First-principles data

When Mg_{Sc} in cubic Sc4Rh7Ge6 (Im-3m, no. 229) (1 of 8 replaced) is calculated with GGA-PBEsol, the N(E) within ~0.4 eV of EF is 0.421 states/eV per atom. We ran r²SCAN on C_{P} (4-fold site) in tetragonal LaCu4P3 (P4/mmm, no. 123) (1 of 12 replaced) and found that its N(E) within ~0.4 eV of EF is 0.339 states/eV per atom. When Cr_{Al} in V2AlC MAX phase (25% Cr-doped) is calculated with HSE, the N(E) within ~0.4 eV of EF is 0.401 states/eV per atom. We ran HISS on tetragonal BaAuAl6 (P4/mmm, no. 123) and found that its N(E) within ~0.4 eV of EF is 0.213 states/eV per atom. When V_{Ge}⁰ (next to 1 C) in monoclinic Ge3Si8C (Cm, no. 8) (supercell size: 36 atoms) is calculated with HSE, the N(E) within ~0.4 eV of EF is 0.112 states/eV per atom. We ran r²SCAN on monoclinic Zr2TaMoC4 (P2/m, no. 10) and found that its N(E) within ~0.4 eV of EF is 0.317 states/eV per atom. We ran optB86b-vdW on Hg_{Al} in cubic Mo3Al2C (P4_132, no. 213) (1 of 8 replaced) and found that its N(E) within ~0.4 eV of EF is 0.643 states/eV per atom. When V_{Mn}⁰ in orthorhombic MnCoB2 (Pmc2_1, no. 26) (supercell size: 32 atoms) is calculated with BEEF-vdW, the N(E) within ~0.4 eV of EF is 0.698 states/eV per atom, the degree of spin polarisation around EF is -34.31 %, the M_tot per cell is 13.92 μB and the maximum local spin moment is 1.941 μB. We ran r²SCAN on Br_{Se} (6-fold site) in rhombohedral Ba3MgY3Se8 (R-3m, no. 166) (1 of 16 replaced) and found that its N(E) within ~0.4 eV of EF is 0.245 states/eV per atom. We ran r2SCAN+rVV10 on Ti_{Ga} in tetragonal MnGaGe (P4/nmm, no. 129) (1 of 8 replaced) (remark: doubtful) and found that its N(E) within ~0.4 eV of EF is 0.463 states/eV per atom, its degree of spin polarisation around EF is -20.29 %, its M_tot per cell is 23.53 μB and its maximum local spin moment is 3.429 μB. We ran DFT-LDA on Cl_{O} (next to 1 Ru) in layered perovskite Sr2RuO4 (I4/mmm, no. 139) (1 of 20 replaced) and found that its N(E) within ~0.4 eV of EF is 0.477 states/eV per atom. We ran r²SCAN on V_{Ba}⁰ (site 1 of 2) in trigonal Ba3InSb2O9 (P-3m1, no. 164) (supercell size: 45 atoms) and found that its N(E) within ~0.4 eV of EF is 0.033 states/eV per atom. When Ge substituting for C (site 7 of 7) in TaSi6C7 (R3m) (14.3% Ge) is calculated with SOGGA11, the N(E) within ~0.4 eV of EF is 0.234 states/eV per atom. When orthorhombic TiMoFe (Imma, no. 74) is calculated with BLYP, the N(E) within ~0.4 eV of EF is 1.202 states/eV per atom. We ran r2SCAN+SOC on rhombohedral TaSi7C8 (R3m, no. 160) and found that its N(E) within ~0.4 eV of EF is 0.117 states/eV per atom. We ran v2-sregTM on Ag substituting for Pt in SrCa3Pt (Pm-3m) (25% Ag) and found that its N(E) within ~0.4 eV of EF is 0.760 states/eV per atom. When hexagonal Cu3In (P6_3/mmc, no. 194) is calculated with TPSS, the N(E) within ~0.4 eV of EF is 0.308 states/eV per atom. When Zr4GaSb (P4/mcc) is calculated with AM05, the N(E) within ~0.4 eV of EF is 0.716 states/eV per atom. We ran GGA-PBEsol on Ag substituting for Ge in Fe3Ge (Pm-3m) (25% Ag) and found that its N(E) within ~0.4 eV of EF is 0.693 states/eV per atom, its degree of spin polarisation around EF is -31.13 %, its M_tot per cell is 27.32 μB and its maximum local spin moment is 2.327 μB. When Br substituting for O (next to 1 Cu) in Ca2CuO3 (Immm) (1 in 15) is calculated with vdW-DF2, the N(E) within ~0.4 eV of EF is 0.186 states/eV per atom. We ran r2SCAN+rVV10 on B_{i}⁰ in cubic Ni7Al (Fm-3m, no. 225) (supercell size: 32 atoms) and found that its N(E) within ~0.4 eV of EF is 0.875 states/eV per atom, its degree of spin polarisation around EF is -58.34 % and its maximum local spin moment is 0.862 μB. We ran HSE on WC-type ZrTe and found that its N(E) within ~0.4 eV of EF is 0.152 states/eV per atom. We ran HSE on Zr4V8W4C5N3 (Fmm2) and found that its N(E) within ~0.4 eV of EF is 0.298 states/eV per atom. When orthorhombic InGaNAs (Pmm2, no. 25) is calculated with TM, the N(E) within ~0.4 eV of EF is 0.171 states/eV per atom. When Hf_{Nb} in cubic NbMo (Pm-3m, no. 221) (6.25% Hf-doped) is calculated with GGA-PBEsol, the N(E) within ~0.4 eV of EF is 0.722 states/eV per atom. We ran HSE on Re_{Nb} in A15 Nb3Ge (1 of 24 replaced) (remark: doubtful: the cells may differ in a second way, such as a distortion that only some of them made, so their differences needn't come from the stated change) and found that its N(E) within ~0.4 eV of EF is 0.739 states/eV per atom. When Ge_{Si} (next to 4 Hf, 4 Nb and 1 Zr) in tetragonal HfZrNb2Si2 (I4mm, no. 107) (1 of 10 replaced) is calculated with GGA-PBEsol, the N(E) within ~0.4 eV of EF is 0.481 states/eV per atom. We ran r²SCAN on Pb substituting for Pt in Pt2CuAl3 (P-4m2) (1 in 8) and found that its N(E) within ~0.4 eV of EF is 0.398 states/eV per atom. We ran HSE on hexagonal La2Cu6P3 (P-62m, no. 189) and found that its N(E) within ~0.4 eV of EF is 0.340 states/eV per atom. We ran HSE on V_{Sr}⁰ (8-fold site) in orthorhombic Sr5Ga2Sn (Fmmm, no. 69) (supercell size: 32 atoms) and found that its N(E) within ~0.4 eV of EF is 0.568 states/eV per atom. When monoclinic V5S8 (C2/m, no. 12) is calculated with r²SCAN, the N(E) within ~0.4 eV of EF is 0.333 states/eV per atom, the degree of spin polarisation around EF is 84.61 % and the maximum local spin moment is 1.902 μB. In the lab, V5S8 (C2/m) shows an ordered moment of 1.5 μB (for V, neutron diffraction). We ran GGA-PBEsol on a neutral Ge-on-Ti antisite (4-fold site) in Ti3Ge2 (P4/mbm) (30-atom cell) and found that its N(E) within ~0.4 eV of EF is 0.718 states/eV per atom.